Q: What does DFT-HSE06 give for a randomly substituted solid solution of CdₓMg₁₋ₓSiAs₂ (x = 0.75) in #122?
A: The calculated gap bowing is 0.13 eV.

Task: estimate the r2SCAN with HSE06 band edges result for a barium substitutional on potassium in KLaNaNbO₅ in #129 (remark: further charges may be stable).
Answer: transition level below conduction band (+1/0) 0.80 eV

Task: estimate the r2SCAN with HSE06 band edges result for a chlorine substitutional on oxygen in ilmenite-type calcium tin oxide (in the growth that favours it most) (remark: further charges may be stable).
Answer: formation energy with Fermi level in mid gap 1.18 eV

Task: estimate the r2SCAN + spin-orbit coupling result for titanium monoaluminide in #51.
Answer: magnetic anisotropy constant 0.026 MJ/m³ and magnetic anisotropy energy 0.0053 meV per magnetic atom

Q: What does HSE06 + spin-orbit coupling give for Se₅Te in #5?
A: The undoped carriers of each sign (600 K) is 2e+14 per cm³.

Task: estimate the DFT-r2SCAN result for silver fluorosilicate in #12.
Answer: rms displacement at 298 K (Ag, a) 0.172 Å, rms displacement at 298 K (Ag, b) 0.175 Å, rms displacement at 298 K (Ag, c) 0.143 Å, rms displacement at 298 K (Si, a) 0.140 Å, rms displacement at 298 K (Si, b) 0.136 Å and rms displacement at 298 K (Si, c) 0.130 Å

Task: estimate the r2SCAN+rVV10 result for a neutral Si vacancy in stannite Cu2ZnSiTe4 in I-42m (Si-rich) (remark: ends as Cu on Si's site beside a vacancy of Cu).
Answer: defect formation energy 0.71 eV

Task: estimate the DFT-r2SCAN result for AgO₈RuS₂ in #12 (at 300 K).
Answer: four phonon percent of heat carrying phonons scattering 13 and tunnelling percent of conductivity 18

Q: What does DFT-r2SCAN give for La₂Pt₄Sb₃Zn in #115?
A: The field gradient's asymmetry (La) is 0.07.

Q: What does DFT-r2SCAN give for the 197Au nuclear gamma resonance (NGR) spectrum of AuSTa₅ in #216?
A: The quadrupole splitting (Au) is 2.53 mm/s, the field gradient Vzz (Au) is 23.9 ×10²¹ V/m² and the field gradient's asymmetry (Au) is 0.00.

Q: What does r2SCAN+rVV10 give for Au₃FrS₂ in #164?
A: The field gradient Vzz (Au) is -48.5 ×10²¹ V/m², the field gradient's asymmetry (Au) is 0.14, the quadrupole coupling size (Au) is 642 MHz and the highest NQR line (Au) is 322 MHz.

Q: What does r2SCAN+rVV10 give for Ba₄Te₃ in #166?
A: The states at Fermi level with spin-orbit coupling is 0.26 per eV per atom.

Task: estimate the DFT-r2SCAN result for the 193Ir nuclear gamma resonance (NGR) spectrum of BiIrS in #14.
Answer: quadrupole splitting (Ir) -1.08 mm/s, field gradient Vzz (Ir) -6.56 ×10²¹ V/m² and field gradient's asymmetry (Ir) 0.65

Task: estimate the r2SCAN+rVV10 result for pilsenite (Bi₄Te₃) in #166.
Answer: energy above hull 0.0 meV/atom

Task: estimate the r2SCAN + spin-orbit coupling result for BiCl₆Mn in #5.
Answer: magnetic anisotropy constant 0.0019 MJ/m³ and magnetic anisotropy energy 0.0025 meV per magnetic atom

Q: What does DFT-r2SCAN give for AuPtSn₂ in #164?
A: The field gradient Vzz (Pt) is -8.17 ×10²¹ V/m², the field gradient's asymmetry (Pt) is 0.00, the field gradient Vzz (Au) is -22.0 ×10²¹ V/m², the field gradient's asymmetry (Au) is 0.00, the quadrupole coupling size (Au) is 291 MHz and the highest NQR line (Au) is 145 MHz.

Q: What does r2SCAN + spin-orbit coupling give for K2PtAs2 in Cmcm (remark: The undoped crystal's own electrons and holes change the coefficient by 10 μV/K or more up to 10¹⁸ per cm³ at 300 K, up to 10²⁰ at 600 K and up to 10²⁰ at 900 K, and the second set's often at heavier doping and lower temperature too. Those values, of which some even have their sign reversed, hang on the gap, and on giving electrons and holes the same relaxation time. r2SCAN usually makes a gap too narrow)?
A: The undoped Seebeck coefficient (c, 300 K) is 647 μV/K and the undoped Seebeck coefficient (c, 600 K) is 386 μV/K.

Task: estimate the r2SCAN with HSE06 band edges result for a cobalt substitutional on scandium in monoclinic O₆SbScSr₂ (in the growth that favours it most) (remark: further charges may be stable).
Answer: formation energy with Fermi level at valence band top (charge +4) -1.52 eV, formation energy with Fermi level at valence band top (charge +2) -1.31 eV and formation energy with Fermi level at valence band top (charge +1) -0.64 eV

Q: What does DFT-r2SCAN give for BrCa₂H₃ in #164 (at 300 K)?
A: The frequency below which heat is carried (90%) is 233 cm-1.

Task: estimate the r2SCAN with HSE06 band edges result for a chlorine substitutional on oxygen in monoclinic indium orthoniobate (site 4g at 0.24 0.12 0.6, in the growth that favours it most).
Answer: formation energy with Fermi level in mid gap 0.77 eV

Task: estimate the DFT-r2SCAN result for the 193Ir nuclear gamma resonance (NGR) spectrum of IrP₂RhSr in #119.
Answer: quadrupole splitting (Ir) 0.26 mm/s, field gradient Vzz (Ir) 1.68 ×10²¹ V/m² and field gradient's asymmetry (Ir) 0.00

Q: What does r2SCAN+rVV10 give for cesium uranyl tetrachloride in #12 (at 300 K)?
A: The lattice thermal conductivity within one 100 nm grain (b) is 0.51 W/(m K) and the lattice thermal conductivity within one 100 nm grain (c) is 0.49 W/(m K).

When Tm (P63/mmc) is measured, the volume is 30.27 Å³/atom (diffraction).
Q: What does HSE06+D3 give for hexagonal close-packed thulium?
A: The volume is 29.3 Å³/atom.

Task: estimate the r2SCAN with HSE06 band edges result for a hydrogen interstitial in OSZn₂ in #122 (in the growth that favours it most).
Answer: formation energy with Fermi level at valence band top (charge 0) 2.04 eV